Calculated properties

[HSE06] Mg2AgBr5 (No. 63): calculated Eg = 3.6 eV
[r2SCAN+D3(BJ)] C12H16Cl2AgN4O8 (No. 2): V/N = 10 Å³ per atom
[sX-LDA] Zr2Ta3NbN2 (No. 99): calculated Eg = 0.0 eV
[PBEsol] Na2ThP2 (No. 164): single-crystal elastic constant C33 = 60.77 GPa, single-crystal elastic constant C44 = 30.25 GPa, Hill-averaged Poisson ratio = 0.240, longitudinal acoustic velocity (polycrystalline average) = 4.409 km/s, isotropic aggregate VS = 2.580 km/s, Debye temperature ΘD from the average sound velocity = 295.1 K
[RPA@r2SCAN] CaAuAs (No. 109): total energy with respect to the P-6m2 structure = 41.48 meV/atom
[r²SCAN] MgSn2CdTe4 (No. 10): V/N = 30 Å³ per atom
[r²SCAN] TiCr2AlC2 (No. 194), at 10 GPa (remark: doubtful): V/N = 11 Å³ per atom
[r2SCAN+D3(BJ)] C22H24S2 (No. 2), at 1.5 GPa: V/N = 8 Å³ per atom [measured: C22H24S2 (P-1) at ambient pressure: volume 9.79 Å³/atom (300 K, diffraction)]